Computed values

Within r²SCAN, hexagonal Co6ZrGe6 [P6/mmm] is found to have a volume of 13 Å3/atom. Experiment gives it a volume of 13.32 Å³/atom (diffraction).